DFT results

r2SCAN run on full-Heusler Co₂FeIn (remark: doubtful: it includes the strain energy of another functional's geometry) finished: enthalpy of formation = 0.02 eV atom⁻¹
PBEsol run on Sc₂O₂Se (space group I4/mmm) finished: cell parameter a = 3.589 Å, c lattice constant = 11.23 Å, crystallographic density Dx = 4.610 g cm⁻³, average nearest-neighbor distance = 2.271 Å, shortest center-to-vertex distance in the Sc coordination polyhedron = 2.063 Å, longest Sc bond length in the first coordination shell = 2.063 Å
PBEsol run on Ni₂ZnTi (space group Fm3̄m) finished: V/N = 12.1 A^3/atom
LDA (VWN) run on MnFe₇ (space group Cmmm), (010) plane strained biaxially by +1%, remaining dimensions unchanged finished: theoretical band-gap energy = 0.00 eV
PBE run on NiAgAl₂ (space group R3m), +1.5% (0001) biaxial strain finished: density of states N(E) averaged over approximately EF ± 0.2 eV = 0.521 states/eV per atom, mean Fermi velocity ⟨vF⟩ = 5.273 10⁵ m/s, average in-plane stress (tensile positive) = 2.460 GPa
PBEsol run on calcite-type ScBO₃ finished: V/N = 9.9 A^3/atom; vs experiment: volume = 9.93 Å³/atom (diffraction)
PBEsol run on PtZrSSe₃, atomically thin sheet, +1.5% in-plane biaxial strain finished: theoretical Eg (direct) = 1.015 eV
GLLB-SC run on HfTi₂SiO₈ (space group Pm), -1.5% uniaxial strain parallel to [010] finished: electron effective mass = 1.46 m0
PET-OMat-S (machine-learned potential) run on Sr2In3As3 (space group P4mm) finished: VRH shear modulus G = 13.41 GPa, E_VRH = 34.42 GPa, C11 = 48.53 GPa, C12 = 19.44 GPa, C13 = 18.39 GPa, C33 = 33.08 GPa
r²SCAN+rVV10 run on In₂CoF₄ (space group I4/mmm) finished: magnetic moment per atom = 0.43 Bohr magnetons per atom
r2SCAN run on KPrH₂ (space group P3̄m1) finished: magnetic moment per atom = 0.84 Bohr magnetons per atom
MACE-MPA-0+D3(BJ) (machine-learned potential) run on NaLaTi₂O₆ (space group P4/mmm) finished: bulk modulus B = 196 GPa
LDA run on SnSi3C2Ge2 (space group R3m) finished: density of states N(E) averaged over approximately EF ± 0.2 eV = 0.238 states/eV per atom
r2SCAN run on Ge₅SnN₈ (space group Pm), +1% (100) biaxial strain finished: electron effective mass = 0.22 m0
HSE06 run on Cs2LiSbBr6 (space group Amm2) finished: theoretical band-gap energy = 0.93 eV
PBE run on SrMnO3 (space group C2221) (remark: not the ground state) finished: maximum local spin moment = 2.757 μ_B; vs experiment: ordered moment = 2.27 μB (4-layer polytype, for Mn, neutron powder diffraction)
PET-MAD-S 1.6 (machine-learned potential) run on Li₄PtPdF₁₂ (space group R3̄m) (remark: without LO-TO splitting) finished: top zone-centre optical mode = 670 cm^-1
r2SCAN run on K₂Sn₂Se₅ (space group C2/c), pressure: 4.5 GPa finished: theoretical Eg (direct) = 1.233 eV
PBEsol run on In₃Te₂S (space group I4/mmm), pressure: 3 GPa finished: density of states N(E) averaged over approximately EF ± 0.2 eV = 0.413 states/eV per atom
PBEsol run on Cs2RbAsBr6 (space group Fm-3m), +1% biaxial strain in the (001) plane finished: electron effective mass = 0.46 m0
r2SCAN run on TiNiGe (space group Pnma), pressure: 9 GPa finished: V/N = 13.1 A^3/atom
PBE run on AsNbSe₄ (space group Cmmm), cell parameters taken from SbNbSe₄ finished: average nearest-neighbor distance = 2.650 Å, mean bond length between the As site and its 6 nearest neighbours = 2.777 Å
PET-OMAD-S (machine-learned potential) run on BaAlBO₃F₂ (space group P6̄2c), -1.5% (0001) biaxial strain finished: V/N = 11.8 A^3/atom; vs experiment: unstrained BaAlBO3F2 (P63/m): volume = 12.12 Å³/atom (diffraction)
PBEsol run on ZrSe₂, atomically thin sheet finished: EA = 5.20 eV
HSE06@PBE run on LaY₂LuO₆ (space group P3m1), +3% uniaxial strain parallel to [0001] finished: theoretical Eg (direct) = 5.986 eV
RPBE run on BiNiO₃ (space group R3c), ferromagnetic configuration (remark: doubtful) finished: V/N = 12.2 A^3/atom
r2SCAN run on LaZrNO₂ (space group I2₁2₁2₁) finished: crystallographic density Dx = 6.471 g cm⁻³, average nearest-neighbor distance = 2.188 Å, cell parameter a = 5.882 Å, b lattice parameter = 5.891 Å, c lattice constant = 8.179 Å, mean bond length between the Zr site and its 6 nearest neighbours = 2.144 Å
PET-OMAD-S (machine-learned potential) run on Ga₂AlAs₃ (space group P3m1), -2.4% (101̄0) biaxial strain finished: V/N = 22.1 A^3/atom
SevenNet-0 (machine-learned potential) run on ZrGe2SiS8 (space group C2/m) (remark: doubtful: it relaxed to a cell whose proportions differ from the given one's by over 8%) finished: V/N = 20.9 A^3/atom
GFN1-xTB (tight binding) run on SiGe (space group P3m1), +3.6% (0001) biaxial strain finished: E_strained − E_unstrained = 26.79 meV/atom, average in-plane stress (tensile positive) = 4.704 GPa
MACE-MPA-0 (machine-learned potential) run on Co₂CrFe₃O₈ (space group R3̄m), -1.5% (0001) biaxial strain finished: E_strained − E_unstrained = 4.485 meV/atom, average in-plane stress (tensile positive) = -4.248 GPa
PBE+D3(BJ) run on ZrTe₂ (space group P3̄m1), +2.25% (0001) biaxial strain finished: εzz (z normal to the (0001) plane) = -0.970 %